Q: What does r²SCAN give for LaPt2Zn2H (space group I4/mmm)?
A: The ΔEf is -0.7 eV atom⁻¹.

Measurements on YTe (Fm-3m) find a volume of 28.57 Å³/atom (diffraction).
Q: What does r2SCAN+rVV10 give for hexagonal YTe (space group P-6m2)?
A: The atomic volume is 29 Å3/atom.

Q: What does r²SCAN give for tetragonal Zn2Au4Ca (space group I4/mmm)?
A: The atomic volume is 18 Å3/atom.

Q: What does r²SCAN give for tetragonal HfYSi (space group P4/nmm) (remark: the magnetic order is undecided)?
A: The net spin moment is 0.0 Bohr magnetons per atom.

Task: estimate the r2SCAN+rVV10 result for RbB2F7 (space group C2).
Answer: ΔEf -3.2 eV atom⁻¹

Q: What does r2SCAN+D4 give for SiPCl (space group Pmn21)?
A: The ΔEf is -0.7 eV atom⁻¹.

Q: What does GW (G₀W₀@r2SCAN) give for monoclinic AlGaIn2Se6 (space group Pm)?
A: The calculated bandgap is 1.7 eV.

Task: estimate the r2SCAN+rVV10 result for cubic Zn4TeCl6 (space group F-43m).
Answer: orientation-averaged dn/dp 21.21 10⁻³ per GPa, largest stress-optical coefficient 44.4 per TPa, maximum M2 (longitudinal acoustic mode) 15.56 10⁻¹⁵ s³/kg and maximum Brillouin figure of merit n⁷p²/(ρv) 231.4 10⁻⁹ m² s/kg